compound; space group; system; observed; functional; remark; result
YScIn2N4; P4mm; +2% biaxial strain in the (001) plane; -; r2SCAN; -; atomic volume 13 A^3/atom
Nb4Rh4SbP3; P-43m; -; -; HSE06; -; atomic volume 17 A^3/atom
Ta8Al; I4/mmm; -0.5% biaxial strain in the (001) plane; -; r2SCAN+SOC; -; atomic volume 18 A^3/atom
Zn3GaAlSe6; R3m; -; -; r2SCAN+D4; -; computed band-gap energy 0.0 eV
CdHfZn; I4mm; -; -; PET-OMat-S (machine-learned potential); -; bulk modulus K 86 GPa
HfMoGe2; R-3m; -; -; PET-MAD-S 1.6 (machine-learned potential); -; formation energy -0.1 eV atom⁻¹
half-Heusler lithium zinc phosphide; -; under an applied pressure of 9 GPa; LiZnP (F-43m) at ambient pressure: volume = 16.08 Å³/atom (diffraction); rSCAN; -; atomic volume 14 A^3/atom
CdTlF6; R-3; -; -; r2SCAN+SOC; -; N(E) within ~0.2 eV of EF 0.439 states/eV per atom
sodium disulfide; Cmce; -; NaS (R-3m): volume = 26.23 Å³/atom (diffraction); MS0; doubtful: it relaxed to a cell whose proportions differ from the given one's by over 8%; atomic volume 23 A^3/atom
TiNbCu3Al3; P4mm; -; -; PET-OMAD-S (machine-learned potential); -; "C44 59.04 GPa; Poisson's ratio (Voigt–Reuss–Hill average) 0.301; isotropic aggregate VP 5.724 km/s; S-wave velocity of the polycrystalline material 3.053 km/s; θD^el 417.9 K"
Cs2NaCaF6; Fm-3m; at 6 GPa; -; PET-MAD-S 1.6 (machine-learned potential); without LO-TO splitting; top zone-centre optical mode 467 1/cm
LuGa3Al2P6; P3m1; -; -; MACE-MPA-0 (machine-learned potential); without LO-TO splitting; top zone-centre optical mode 441 1/cm
CaCe2ZrO6; R-3; -; -; PBEsol; -; "N(E) within ~0.2 eV of EF 1.293 states/eV per atom; degree of spin polarisation around EF 99.30 %; maximum spin magnetic moment on a single atom 0.825 μ_B"
YTiRu2; P4/mmm; -; -; PET-OMat-S (machine-learned potential); -; "G_VRH 55.96 GPa; E_Hill 148.7 GPa; C11 259.8 GPa; C12 83.20 GPa; C13 93.41 GPa; C33 242.8 GPa"
YNi3Zn2; Cmmm; -; -; r2SCAN; -; formation energy -0.4 eV atom⁻¹
CoPd5; P-62m; +2.25% equibiaxial strain in (10-10), other strain components zero; -; HSE06; doubtful: the cells may be in different spin or electronic states, so their differences needn't come from the stated change; "N(E) within ~0.2 eV of EF 0.539 states/eV per atom; degree of spin polarisation around EF -59.30 %; maximum spin magnetic moment on a single atom 2.698 μ_B; strain energy Es -53.06 meV per atom; ⟨σ∥⟩ (tension positive) 5.846 GPa"
Ti2Co3NiAl6; I4mm; -; -; optB86b-vdW; -; N(E) within ~0.4 eV of EF 0.644 states/eV per atom
Si5C4Ge; I-4m2; -; -; PET-MAD-S 1.6 (machine-learned potential); -; "G_VRH 105.3 GPa; E_Hill 264.7 GPa; C11 346.2 GPa; C12 64.57 GPa; C13 128.3 GPa; C33 299.8 GPa"
A15 niobium-germanium; -; uniaxially strained by +1.5% along [001]; unstrained Nb3Ge (A15, Pm-3n): band gap = 0 eV (a metal, no gap); PBEsol; -; computed band-gap energy 0.0 eV
Ca2PoTe; P4/mmm; -; -; r2SCAN; -; "maximum zone-centre vibrational frequency of the computational cell 164.9 1/cm; mixing energy relative to CaPo and CaTe in the Fm-3m structure 5.534 meV per atom"
MgAg2SnS4; P-42m; -; -; AM05; -; formation energy -0.5 eV atom⁻¹
Rb3TlCl4; I4/mmm; -; -; rev-vdW-DF2; -; softest optical mode frequency at q = 0 (negative if unstable) 20.88 1/cm
Hf2TaNbGe2; Immm; -; -; PET-OMat-S (machine-learned potential); -; atomic volume 18 A^3/atom
Nb4VGe; Amm2; -; -; PET-MAD-S 1.6 (machine-learned potential); -; formation energy -0.2 eV atom⁻¹
nickel monosilicide; P4/nmm; -; NiSi (Pnma): formation enthalpy = -20.6 kcal/mol (298 K); r2SCAN; -; formation energy -0.4 eV atom⁻¹
K2Li4LaAcAs4; C2/m; -; -; HSE06; -; "crystallographic density Dx 4.213 g cm⁻³; average nearest-neighbor distance 2.818 Å; lattice constant a 19.12 Å; b-axis lattice constant 4.481 Å; unit-cell parameter c 7.767 Å; cell angle beta (conventional cell) 113.9 °"
Cs2La2SSe3; P3m1; +1.5% equibiaxial strain in (0001), other strain components zero; -; PBEsol; -; computed band-gap energy 2.2 eV
SiH3Br; Cmc21; at 4 GPa; -; HSE06+D3; without LO-TO splitting; top zone-centre optical mode 2361 1/cm
Au2Zn; Cmc21; -; -; PET-OMat-S (machine-learned potential); -; formation energy -0.2 eV atom⁻¹
chalcopyrite zinc tin arsenide; -; uniaxially strained by -0.8% along [001]; unstrained ZnSnAs2 (I-42d): band gap = 0.67 eV; HSE06; -; computed band-gap energy 0.6 eV
orthorhombic lanthanum indate; -; uniaxially strained by -0.75% along [100]; -; HSE06; -; computed band-gap energy 4.4 eV
PtPd2In3; P4/mmm; -; -; r2SCAN+SOC; -; formation energy -0.5 eV atom⁻¹